tetragonal CsHF2 (I4/mcm): theory against experiment

Formation energy: measured: -904.2 kJ/mol, or -2.343 eV/atom (formation enthalpy, 298 K); -903.9 kJ/mol, or -2.342 eV/atom (formation enthalpy, 298.15 K); -923.9 kJ/mol, or -2.394 eV/atom (formation enthalpy, 298.15 K, evaluated thermochemical table); -219.5 kcal/mol, or -2.38 eV/atom (formation enthalpy, 298 K) | calculated: DFT-PBE -2.267 eV/atom
Density: measured: 3.86 g/cm³ | calculated: DFT-PBE 3.66 g/cm³
Lattice constant a: measured: 6.14 Å (α, 313 K) | calculated: DFT-PBE 6.261 Å
Lattice constant c: measured: 7.84 Å (α, 313 K) | calculated: DFT-PBE 7.905 Å